Computed values

- tetragonal NdO4Ta (space group No. 82): r²SCAN, with faces that a learned potential relaxed and DFT didn't E_form of a 5 nm particle from MLFF-relaxed slabs not re-relaxed in DFT -3.296 eV/atom
- pyrochlore In2O7Pt2: HSE06 calculated E_g 3.82 eV
- cubic P2Sr3 (space group No. 206): r2SCAN shear modulus 15 GPa, elastic modulus (E) 39 GPa
- tetragonal BaSe2 (space group No. 140): r²SCAN+rVV10 formation enthalpy -1.63 eV/atom
- tetragonal BaF2HLaO (space group No. 99): r²SCAN+rVV10 volume per atom 17.6 Å3/atom
- tetragonal Bi2Fe (space group No. 140): r2SCAN formation enthalpy 0.36 eV/atom
- BaCa3Te4O16 (space group P2): r2SCAN net magnetization 0.00 μ_B/atom
- monoclinic CdS3SeZn3 (space group No. 8): r2SCAN bulk modulus B 70 GPa
- orthorhombic LiO4Pd3 (space group No. 47): r2SCAN formation enthalpy -0.91 eV/atom
- tetragonal AgGaSe4Zn2 (space group No. 121), (1 0 2) slab: r2SCAN ionization potential 5.82 eV
- orthorhombic AsCCo2Th (space group No. 63): r2SCAN shear modulus 82 GPa, elastic modulus (E) 208 GPa
- trigonal B9Pt2Ti4 (space group No. 156), no spin: r2SCAN formation enthalpy -0.88 eV/atom
- tetragonal Mn5Pt6Sb5 (space group No. 82), (1 2 1) slab: r2SCAN surface formation energy 1.00 J m⁻²
- Mn5Si3-type Si3Y5: revTPSS density 4.52 g/cm³, N(E_F) 0.56 per eV per atom [lab value: density 4.46 g/cm³ (Mn5Si3 type)]
- Ag2Al6AsP3S4 (space group Pm): r2SCAN bulk modulus B 76 GPa
- monoclinic AsBePSn (space group No. 9), Ga at the Sn position (GaSn): a hydrogen-like model (on r²SCAN's band mass) (remark: a hydrogen-like estimate) deepest defect level measured from the nearest band edge 0.03 eV, E_A − E_V for Ga 0.03 eV
- monoclinic CuNi3O7 (space group No. 8): HSE06 volume per atom 13.1 Å3/atom
- LiSrSb (space group Pnma): an optimally tuned hybrid with spin-orbit coupling calculated E_g 1.28 eV
- tetragonal Si3TcY (space group No. 107): r2SCAN density 5.16 g/cm³, E_compound − E_competing phases 163 meV atom⁻¹, cohesive energy 5.40 eV/atom, N(E_F) 0.35 per eV per atom
- monoclinic Li2LuTe4Y (space group No. 10): HSE06 calculated minimum direct band gap 1.08 eV, calculated band gap with SOC 0.76 eV
- KCr24S36 (space group P-3m1): r2SCAN (remark: the magnetic order is undecided) maximum on-site magnetic moment 2.73 Bohr magnetons, volume magnetization μ_0M 0.33 T, magnitude of the spin polarisation P at the Fermi energy 100 %, energy by which FM order is favored over the best competing order -10 meV per magnetic atom
- monoclinic ordered In1.5Al0.5O3 (space group No. 8): r2SCAN calculated minimum direct band gap 2.21 eV
- rhombohedral ordered PtAs0.5P1.5 (space group No. 148): r²SCAN+rVV10 shear modulus 124 GPa, elastic modulus (E) 304 GPa
- LiIn7Ge7O24(SO4) (space group P1): r2SCAN net magnetization 0.00 μ_B/atom
- Ti3Rh2Au2 (space group I4/mmm): r2SCAN density 11.14 g/cm³, E_compound − E_competing phases 54 meV atom⁻¹, cohesive energy 5.16 eV/atom, N(E_F) 0.63 per eV per atom
- orthorhombic F2Ge (space group No. 62), start: r²SCAN: GW (G0W0@r²SCAN) calculated E_g 6.97 eV
- orthorhombic BeCd2Te3 (space group No. 36): QSGW with the vertex vertex-corrected QSGW band gap 2.71 eV, minimum direct band gap from QSGW with vertex corrections 2.71 eV
- monoclinic Ge3Li4Pd4Pt4Rh4Si3 (space group No. 12): r²SCAN+rVV10 net magnetization 0.00 μ_B/atom
- cubic F2Sr (space group No. 225): r2SCAN volume per atom 16.2 Å3/atom [lab value: volume 15.54 Å³/atom (diffraction)]
- cubic AlGeZr6 (space group No. 225), (3 1 1) slab: r2SCAN surface formation energy 1.81 J m⁻²
- trigonal NO2Zr2 (space group No. 164): r2SCAN volume per atom 11.8 Å3/atom
- hexagonal H3Hf3Pr7Se15 (space group No. 176): r2SCAN (remark: 4f moments left out) net magnetization 0.00 μ_B/atom